Calculated properties

When ScPd₄ZnGa₂ in Immm is calculated with r2SCAN-L, the density of states within about 0.4 eV of the Fermi level is 0.375 states/eV per atom. When OsC₄O₄ in Ibam is calculated with rev-vdW-DF2, the volume is 15 Å³/atom. In experiments on OsC4O4 (P21/c), the volume is 15.84 Å³/atom (diffraction).